First-principles data

Crystal, Space group, Case, Method, Remark, Result, experiment
tetragonal BaTiO3, P4mm, +1% biaxial strain in the (001) plane, PBEsol, -, lowest optical phonon at the zone centre (negative if imaginary) -185.0 cm⁻¹; mean electronic relative permittivity 6.410; long-wavelength refractive index (mean over directions) 2.532; birefringence (extraordinary less ordinary index) -0.095, "unstrained BaTiO3 (P4mm): electronic permittivity 5.8 (square of refractive index); unstrained BaTiO3 (perovskite, P4mm): refractive index 2.4; unstrained BaTiO3 (tetragonal, P4mm): size of the birefringence 0.072 (single crystal, at 546.1 nm)"
HfO2, P42/nmc, +2% uniaxial strain along [001], PET-OMat-S (machine-learned potential), without LO-TO splitting, top optical phonon 660 cm⁻¹, "unstrained HfO2 (monoclinic, P21/c): highest zone-centre phonon 774 cm⁻¹ (highest Raman-active mode, Raman spectroscopy)"
tetragonal Al2 O6 Pb1 Zr1, P4/mmm, lattice parameters set to BaAl2ZrO6 values, PBEsol, -, theoretical smallest direct gap 2.553 eV, -
orthorhombic Ag2 H1 I1 O1, Pnma, -, PBE+D3(BJ), -, mean electron mass 0.29 electron masses, -
Re3S4Cl, P-1, +3% biaxial strain in the (001) plane, LDA, -, mean electron mass 1.17 electron masses, -
hexagonal C2 Ga1 Nb1, P63mc, -1.5% isotropic strain within the (11-20) plane, PBEsol, -, strain normal to the (11-20) plane 1.517 %, -
ReCoNiAl, P4mm, -, SevenNet-l3i5 (machine-learned potential), -, bulk modulus 272 GPa, -
B2 MnPd, Pm-3m, -, r²SCAN, not the ground state, volume 15.0 Å³ per atom, volume 15.63 Å³/atom (diffraction)
double perovskite Ba2YBiO6, Fm-3m, -, PBEsol, -, bulk modulus 127 GPa, -
tetragonal SnO2 (stannic oxide), P42/nmc, -, LDA, doubtful, mean electronic relative permittivity 5.324; long-wavelength refractive index (mean over directions) 2.307, "SnO2 (P42/mnm): electronic permittivity 4.05 (average over crystal directions); SnO2 (rutile, P42/mnm): refractive index 2 (approximate)"
cubic Al3 Ga1 P4, P-43m, -, GW (G0W0@PBEsol), -, theoretical smallest direct gap 2.166 eV, -
monoclinic C5 Ta3 Ti2, C2/m, [010] axis strained uniaxially by -0.75%, AM05, -, density of states within about 0.2 eV of the Fermi level 0.305 states/eV per atom, -
orthorhombic Hf1 Si4 Ta1 Ti2, Pmmm, -, PBEsol, -, lattice constant a 3.620 Å; lattice constant b 4.435 Å; lattice constant c 7.577 Å; density 7.747 g/cm³; mean distance to the nearest neighbour 2.607 Å; shortest distance from Ta to its first shell of neighbours 2.621 Å, -
WMoGeSi3, Amm2, -, WC, doubtful, density of states within about 0.2 eV of the Fermi level 0.116 states/eV per atom, -
orthorhombic ZrSiO4 (zirconium orthosilicate), Cmmm, -, r2SCAN+D3(BJ), -, energy of formation -3.12 eV per atom, "ZrSiO4 (zircon, I41/amd): formation enthalpy -2033.4 kJ/mol (298 K)"
cubic Au1 Ge1 Ni2, Fm-3m, 3 GPa, PBEsol, -, theoretical band gap 0.00 eV, -
monoclinic C1 N5 Zr6, C2/m, -, PBEsol, -, density of states within about 0.4 eV of the Fermi level 0.284 states/eV per atom, -
monoclinic Ge1 N4 Si2, P21/m, +3% isotropic strain within the (001) plane, PBEsol, -, "hole mass (harmonic mean over directions) 1.074 m_e; mean in-plane stress, positive in tension 11.51 GPa", -
trigonal Ga4 In4 S1 Se7, P3m1, -, PBE+D3(BJ), -, theoretical smallest direct gap 0.474 eV, -
tetragonal Al1 Cu1 Pt2, P4/mmm, -, EAM (force field), doubtful: it relaxed to a cell whose proportions differ from the given one's by over 8%, volume 14.0 Å³ per atom, -
orthorhombic C2 N2 Nb3 Ta1, Pmm2, -2.25% isotropic strain within the (100) plane, PBE, -, "energy relative to the unstrained cell 23.21 meV/atom; mean in-plane stress, positive in tension -15.27 GPa", -
trigonal CuGaO2 (copper(I) gallium oxide), P3m1, +0.5% isotropic strain within the (0001) plane, PBE+D3(BJ), -, density of states within about 0.4 eV of the Fermi level 0.388 states/eV per atom; spin polarisation near the Fermi level -18.56 %; largest spin moment on one atom 0.267 μB, -
Co1 Sb2 Te4, -, nanosheet, PBE, -, net moment 0.15 μB per atom, -
tetragonal Li1 Nb1 O6 Sb2, P4mm, -, PBE+D3(BJ), doubtful, mean electronic relative permittivity 6.410; long-wavelength refractive index (mean over directions) 2.532, -